crystal; symmetry; case; functional; remark; calculated band-gap energy [eV]; measured
Mg2Hg2STe3; Pmm2; -; PBEsol0+SOC; -; 1.61; -
V₂Ir₃Sn; P4/mmm, No. 123; -; HSE; -; 0.00; -
BiSeO; I4/mmm; -; N12-SX; -; 1.19; -
CsNdSe₂; R3̄m, No. 166; on the lattice of CsNdS2; HSE; doubtful; 2.30; -
Ge2SiN4; Fd-3m; +3% biaxial strain in the (111) plane; HSE; -; 2.55; -
PtTiCu₂; Cmmm, No. 65; -; HISS; -; 0.00; -
MgIn₈; I4/mmm, No. 139; -; LDA; -; 0.00; -
LaRh₂Pt₃; Cmmm, No. 65; -; HSE12s; -; 0.00; -
Cd2HgZnS4; R3m; +1% uniaxial strain along [1-100]; evGW0@r2SCAN; -; 1.54; -
LiSbAs₂; I4̄2d, No. 122; -; HISS; -; 1.58; -
VTe₂; P3̄m1, No. 164; -; BEEF-vdW; doubtful: it relaxed to a cell whose proportions differ from the given one's by over 8%; 0.00; -
TaNbWSi₆; P2, No. 3; -; HSE; -; 0.00; -
Ba2LaRuO6; R-3; -1.5% biaxial strain in the (0001) plane; r2SCAN+rVV10; not the ground state; 0.95; -
CaMg2Hg2; I4/mmm; on the lattice of CaMg2Au2; MS0; -; 0.00; -
BeZnS₂; P4̄m2, No. 115; +3% uniaxial strain along [001]; LAK; -; 3.87; -
YAgTe₂; P3̄m1, No. 164; -; DD-r2SCANH; -; 1.33; -
LiTaOsGe; F-43m; -; HSE; -; 1.23; -
MgCdTe₂; R3m, No. 160; -3% uniaxial strain along [0001], other dimensions held; LDA; -; 1.10; -
La₂Se₃; R3̄c, No. 167; -; r²SCAN; -; 2.70; La2Se3 (I-43d): band gap = 2.3 eV
PbSeS; Pmn2₁, No. 31; -; HSE; -; 1.05; -
CaAgSeCl; R-3m; +1.5% biaxial strain in the (0001) plane; HSE06+D3; -; 2.62; -
VFe₂; I4/mmm, No. 139; -; r2SCAN+SOC; doubtful; 0.00; -
LaSe₂; C2/m, No. 12; -; GGA-PBEsol; -; 1.22; LaSe2 (P21/c): band gap = 1.06 eV (film, optical transmission)
Mg₂SeTe; I4̄2d, No. 122; at 6 GPa; HSE; -; 3.56; -
CrB-type NbB; -; -; HSEsol; -; 0.00; band gap = 0 eV (a metal, no gap)
KNaTeBr6; P312; +0.5% uniaxial strain along [11-20]; B3PW91; -; 3.70; -
PbCdSe₂; R3̄m, No. 166; +2% uniaxial strain along [0001], other dimensions held; GW (G0W0@r2SCAN); -; 0.99; -
Sc2SeTe; C2/m; -; r2SCAN+D3(BJ); -; 0.00; -
ScTiW; Imma, No. 74; -; PBEsol+DMFT; -; 0.00; -
Sc4C2SSe; P-6m2; -; r²SCAN; -; 0.00; -
Mg₂PN₃; Cmc2₁, No. 36; -1% biaxial strain in the (100) plane; DD-RSH-CAM; -; 6.18; unstrained Mg2PN3 (Cmc21): optical gap = 5.0 eV (at an unstated temperature, by diffuse reflectance spectroscopy)
SrSc₂TiO₆; P3̄m1, No. 164; -; HSE; -; 3.24; -